Calculated properties

Al₃P₂As (space group P3m1, no. 156), +2.25% [112̄0]/[11̄00] shear strain by GW (G0W0@PBE) -> calculated direct band gap 3.162 eV
palladium thiophosphate (space group P3̄m1, no. 164), -3% axial strain in the [11̄00] direction by HSE06@PBE -> calculated direct band gap 2.688 eV
SnHfO₄ (space group Cmmm, no. 65) by HSE -> calculated direct band gap 4.049 eV
21R-carborundum, +2.25% [0001]/[11̄00] shear strain by GGA-PBEsol -> calculated direct band gap 2.781 eV [experimental value: unstrained SiC (3C, F-43m): smallest direct gap 6.0 eV (298 K)]
In₂AlN₃ (space group Cmc2₁, no. 36) by HSE -> calculated direct band gap 1.922 eV
Mg₂ZnCl₆ (space group C2/m, no. 12), +2% (001) biaxial strain, out-of-plane dimension fixed by DFT-LDA -> calculated direct band gap 4.329 eV
Cs2CuNbSe4 (space group Fddd), +4.5% uniaxial strain along [001] by GGA-PBEsol -> calculated direct band gap 2.004 eV
titanium(IV) oxide (space group P2₁/c, no. 14), constrained to the HfO₂ lattice by GGA-PBEsol (remark: doubtful: a control may not isolate what it is meant to, or may not be quite as described) -> calculated direct band gap 2.577 eV [experimental value: unstrained TiO2 (anatase, I41/amd): smallest direct gap 3.98 eV (experiment quoted from earlier work)]
KLaTi₂O₆ (space group Amm2, no. 38), +2% (001) biaxial strain by vdW-DF-C09 -> calculated direct band gap 1.974 eV
tetragonal PbTiO3 (space group P4mm), +1.6% uniaxial strain along [001], other dimensions held by HSE -> calculated direct band gap 3.893 eV
PbGeSiO₆ (space group P2, no. 3) by HSE -> calculated direct band gap 3.083 eV
TeMoO₆ (space group P4/mbm, no. 127) by DFT-LDA -> calculated direct band gap 0.278 eV